Computed values

When AgCuAl in I4mm is calculated with WC, the density of states within about 0.2 eV of the Fermi level is 0.232 states/eV per atom and the mean Fermi velocity is 10.94 10⁵ m/s.

We ran LDA on ordered W₀.₅Mo₀.₅Se₂ in P3̄m1 (remark: doubtful: it includes the strain energy of another functional's geometry) and found that its formation energy is -0.61 eV per atom.

When Mg2SiO4 in P-3m1 (started as C2/m) is calculated with GGA-PBEsol, the energy relative to the Pnma structure is 222.6 meV/atom.

We ran r²SCAN on MnZnTe₂ in R3m (remark: not the ground state) and found that its net magnetic moment is 1.25 μB per atom.

We ran HSE on pyrargyrite (Ag₃SbS₃) (at 1.5 gigapascals) and found that its calculated band gap is 1.48 eV. Measurements on Ag3SbS3 (R3c) at ambient pressure find a band gap of 1.77 eV (single crystal, thermal gap from intrinsic conductivity, conductivity vs temperature).

When sylvanite AuAgTe₄ is calculated with GGA-PBE, the calculated band gap is 0.00 eV. In the lab, AuAgTe4 (P2/c) shows a band gap of 0 eV (metallic, no gap).

When Ga₄AlBN₆ in Cm is calculated with GGA-PBEsol, the calculated band gap is 2.49 eV.

We ran WC on Al₇P₃As₂Sb₂ in R3m and found that its volume is 23.8 Å³ per atom.

When K₂SeBr₆ in Fm3̄m is calculated with GGA-PBE, the volume is 33.8 Å³ per atom. Measurements on it find a volume of 30.91 Å³/atom (diffraction).

We ran r²SCAN on VPdGe in P4/nmm and found that its volume is 14.9 Å³ per atom.

When MoReS3Se in Pm (+1% biaxial strain in the (001) plane) is calculated with PBE+D3(BJ), the volume is 17.9 Å³ per atom.

We ran GGA-PBE on Ag₃Cu₃N₂ in P4̄m2 (+1.5% strain along [110], no Poisson relaxation) and found that its mean electron effective mass is 0.61 electron masses.

When an isolated sheet of BiInBr₆ (in-plane strain: +1.2%, biaxial) is calculated with HSE, the calculated band gap is 4.00 eV.

When Se₃Cl₂ in P2₁/c ([100] axis strained uniaxially by +1.2%) is calculated with SCAN, the mean electron effective mass is 0.95 electron masses.

We ran GGA-PBEsol on B4Ge in R-3m and found that its formation energy is 0.30 eV per atom.

We ran GGA-PBEsol on InGaScAlO6 in Cm (+1.5% uniaxial strain along [010]) and found that its volume is 11.4 Å³ per atom.

When Mn₅CdSe in P4/mmm (+0.8% biaxial strain parallel to (001)) is calculated with GGA-PBEsol, the strain normal to the (001) plane is -0.836 %.

We ran GGA-PBE on ordered Ge₀.₂₅Si₀.₇₅O₂ in C2/m (+0.75% biaxial strain parallel to (010)) and found that its longest distance from Ge to its first shell of neighbours is 1.945 Å.

We ran GGA-PBEsol on Pb₃Sn₂O₇ in I4/mmm (at 15 gigapascals) and found that its calculated smallest direct gap is 2.307 eV.

We ran rVV10 on hexagonal WS₂ (+3% biaxial strain parallel to (0001)) and found that its lattice constant a is 3.310 Å, its lattice constant c is 12.32 Å, its density is 7.044 g/cm³, its mean distance to the nearest neighbour is 2.462 Å, its shortest distance from W to its first shell of neighbours is 2.462 Å and its longest distance from W to its first shell of neighbours is 2.462 Å. In experiments on unstrained WS2 (2H, P63/mmc), a = 3.153, c = 12.323 Å (X-ray diffraction). In experiments on unstrained WS2 (hexagonal, P63/mmc), the density is 7.5 g/cm³ (298 K).

When Nb2Mo2Se7Te in Pm is calculated with GFN1-xTB (tight binding) (remark: doubtful: it relaxed to a cell whose proportions differ from the given one's by over 8%; without LO-TO splitting), the highest zone-center phonon frequency is 284 cm⁻¹.

When B2 IrAl in Pm-3m is calculated with LDA, the mean Fermi velocity is 4.674 10⁵ m/s.

When SiC in R3̄m (+1.6% strain along [112̄0], no Poisson relaxation) is calculated with AM05, the calculated band gap is 0.33 eV. In the lab, unstrained SiC (phase not stated) shows a band gap of 3.26 eV.

When ZrTi₄Nb₃N₈ in R3m (at 20 gigapascals) is calculated with GGA-PBEsol, the density of states within about 0.4 eV of the Fermi level is 0.374 states/eV per atom.